DFT results

Hf2TiNb2N5 (R3m, rhombohedral) | PET-OMat-S (machine-learned potential) | average volume per atom: 11 Å3/atom
rutile germanium dioxide | PET-OMat-S (machine-learned potential) | average volume per atom: 10 Å3/atom [expt.: volume = 9.20 Å³/atom (diffraction)]
lithium aluminate (I4/mmm, tetragonal), at 8 GPa | rev-vdW-DF2+U | calculated direct band gap: 3.024 eV
Fe3Ni5 (Pmm2, orthorhombic) | PW91 | density of states within about 0.2 eV of the Fermi energy: 0.991 states/eV per atom | electron spin polarization in an energy window around EF: -64.19 % | highest spin magnetic moment among all atomic sites: 2.696 Bohr magnetons
PbSi5C3Ge3 (P3m1, trigonal) | GFN1-xTB (tight binding) | density of states within about 0.4 eV of the Fermi energy: 0.111 states/eV per atom
barium monosilicide (Cmcm, orthorhombic), at 1.5 GPa | SevenNet-l3i5 (machine-learned potential) (remark: without LO-TO splitting) | maximum zone-center phonon frequency (no LO-TO splitting): 272 cm^-1
Sn3Si4C3Ge4 (R3m, rhombohedral), at 2 GPa | rVV10 | density of states within about 0.4 eV of the Fermi energy: 0.291 states/eV per atom
ordered W0.75Mo0.25O3 (I4mm, tetragonal), -0.8% uniaxial strain along [001] | MS2 (remark: doubtful) | me*: 0.23 m_0
Cs4As3Cl3 (Cm), +2% biaxial strain in the (001) plane | HSE06@PBE | calculated energy gap: 1.0 eV
NiAgIn3 (P3m1, trigonal), +0.5% biaxial strain in the (10-10) plane | PET-MAD-S 1.6 (machine-learned potential) | average volume per atom: 20 Å3/atom
GeSSe, nanosheet, +4% biaxial strain in its plane | SevenNet-l3i5 (machine-learned potential) | ΔE vs. the undeformed cell: 29.95 meV/atom | average in-plane stress (tensile positive): 2.980 N/m
ZrTiN2 (R-3m), -3.6% biaxial strain in the (0001) plane | PBE | density of states within about 0.2 eV of the Fermi energy: 0.368 states/eV per atom | ΔE vs. the undeformed cell: 41.46 meV/atom | ⟨σ∥⟩ (tension positive): -17.50 GPa